How well do first-principles methods describe NaMg4V3O12 (I-42d)?

Volume. Calculations give 11.31 Å³/atom with DFT-r2SCAN and 11.31 Å³/atom with r²SCAN+U. Experiment gives 11.45 Å³/atom (diffraction).